DFT results

Formula & Space group & Functional & Result & measured \\
\hline
trigonal Ge2Sb2Te5 & P3m1 & r2SCAN+D4 & calculated minimum vertical gap between the valence and conduction bands 0.25 eV & Ge2Sb2Te5 (alloy, P-3m1): optical gap 0.5 eV (optical absorption edge) \\
YPS4 & P21/c & HSE06 hybrid DFT & calculated minimum vertical gap between the valence and conduction bands 3.45 eV & - \\
monoclinic NiFe3O5F & P2_1 & r2SCAN+U & calculated minimum vertical gap between the valence and conduction bands 2.49 eV & - \\
MnTiO2(OH)2 & Fdd2 & r2SCAN+U & calculated minimum vertical gap between the valence and conduction bands 2.19 eV & - \\
hexagonal BaNiFe10TcO19 & P6_3mc & HSE06 hybrid DFT & calculated minimum vertical gap between the valence and conduction bands 2.49 eV & - \\
CuFeCr4S8 & F-43m & HSE06 hybrid DFT & calculated minimum vertical gap between the valence and conduction bands 1.48 eV & - \\
Sr2VO4F & P21/c & r2SCAN+rVV10 & calculated minimum vertical gap between the valence and conduction bands 4.30 eV & - \\
hexagonal CuCrTiO4 & P6_3 & r2SCAN+U & calculated minimum vertical gap between the valence and conduction bands 1.67 eV & - \\
triclinic BiP2O6F & P-1 & r2SCAN+rVV10 & calculated minimum vertical gap between the valence and conduction bands 5.29 eV & - \\
rhombohedral ZnGeSiO5 & R3m & r2SCAN meta-GGA & calculated minimum vertical gap between the valence and conduction bands 3.94 eV & - \\
triclinic InMoO3 & P-1 & r2SCAN meta-GGA & calculated minimum vertical gap between the valence and conduction bands 0.57 eV & - \\
monoclinic ZrMo2O5 & C2/c & r2SCAN meta-GGA & calculated minimum vertical gap between the valence and conduction bands 1.34 eV & - \\
monoclinic Sr2LaCoO5 & C2 & r2SCAN+U & calculated minimum vertical gap between the valence and conduction bands 1.80 eV & - \\
triclinic CdAuS2 & P-1 & HSE06 hybrid DFT & calculated minimum vertical gap between the valence and conduction bands 1.46 eV & - \\
PtSO4 & Im-3m & HSE06 hybrid DFT & calculated minimum vertical gap between the valence and conduction bands 2.45 eV; calculated fundamental gap including spin–orbit effects 2.48 eV & - \\
monoclinic Pt2GaSe5F & Pm & r2SCAN+rVV10 & calculated minimum vertical gap between the valence and conduction bands 1.05 eV & - \\
MgMo2O4 & I-4m2 & HSE06 hybrid DFT & calculated minimum vertical gap between the valence and conduction bands 2.12 eV & - \\
orthorhombic ZrO(CO3) & Pnma & r2SCAN+rVV10 & calculated minimum vertical gap between the valence and conduction bands 4.66 eV & - \\
orthorhombic Mg4Ni2RuO8 & Pmmn & r2SCAN+U & calculated minimum vertical gap between the valence and conduction bands 0.22 eV & - \\
Y2FeS5 & Pnnm & r2SCAN+rVV10 & calculated minimum vertical gap between the valence and conduction bands 0.75 eV & - \\
monoclinic NbV3S8 & Cm & r2SCAN meta-GGA & calculated minimum vertical gap between the valence and conduction bands 0.12 eV; calculated fundamental gap including spin–orbit effects 0.11 eV & - \\
orthorhombic FeGa2S5 & Pmn2_1 & HSE06+D3 & calculated minimum vertical gap between the valence and conduction bands 2.14 eV; mass per unit volume 3.69 g cm⁻³ & - \\
FrRbPa2Te6 & Fm-3m & HSE06 hybrid DFT & calculated minimum vertical gap between the valence and conduction bands 0.83 eV & - \\
monoclinic Zn2GeO3 & C2/c & r2SCAN meta-GGA & calculated minimum vertical gap between the valence and conduction bands 2.15 eV & - \\
hexagonal YMnO3 & P6_3cm & HSE06 hybrid DFT & calculated minimum vertical gap between the valence and conduction bands 2.62 eV & optical gap 1.35 eV (powder, absorption edge) \\
orthorhombic Sr3PbSe4 & Cmcm & HSE06 hybrid DFT & calculated minimum vertical gap between the valence and conduction bands 1.39 eV; calculated fundamental gap including spin–orbit effects 0.69 eV & - \\
orthorhombic Ba2CuZrN3 & Pnma & r2SCAN meta-GGA & calculated minimum vertical gap between the valence and conduction bands 0.56 eV & - \\
triclinic InTiIrO5 & P-1 & r2SCAN+U & calculated minimum vertical gap between the valence and conduction bands 1.23 eV & - \\
orthorhombic LaO2 & Cmcm & HSE06 hybrid DFT & calculated minimum vertical gap between the valence and conduction bands 1.16 eV & - \\
rhombohedral CaCu3GeTc3O12 & R-3 & r2SCAN+U & calculated minimum vertical gap between the valence and conduction bands 0.99 eV & - \\
triclinic Cu3ZnO4 & P-1 & r2SCAN meta-GGA & calculated minimum vertical gap between the valence and conduction bands 0.81 eV & - \\
PbTa4O11 & P2/c & r2SCANh & calculated minimum vertical gap between the valence and conduction bands 4.56 eV; calculated fundamental gap including spin–orbit effects 4.48 eV; mass per unit volume 9.05 g cm⁻³; energy above the lowest-energy combination of other phases 17 meV/atom & PbTa4O11 (R3): band gap 3.8 eV (powder) \\